Computed values

trigonal ordered Cd0.5Zn0.5O (P3m1), -1% biaxial strain in the (0001) plane by SevenNet-0 (machine-learned potential) → average volume per atom 14.5 Å³/atom
cubic CuAl (Pm-3m) by PBE → average volume per atom 13.4 Å³/atom; vs measured: CuAl (C2/m): volume 14.03 Å³/atom (diffraction)
rhombohedral Hf2NbTi2C5 (R3m), +0.75% biaxial strain in the (0001) plane by r2SCAN → average volume per atom 11.5 Å³/atom
trigonal ZrSn2S6 (P-3m1), at 3 GPa by rev-vdW-DF2 → average volume per atom 21.1 Å³/atom
Cd2HgTe3 (I-4m2) by PBE → average volume per atom 35.9 Å³/atom
GeSi7 (R3m), -3% uniaxial strain along [0001] by PET-OMat-S (machine-learned potential) → average volume per atom 20.4 Å³/atom
tetragonal BaPbTi2O6 (P4/mmm) by r2SCAN → average volume per atom 12.5 Å³/atom
monoclinic CdHgZn2S4 (Cm) by r2SCAN → average volume per atom 22.5 Å³/atom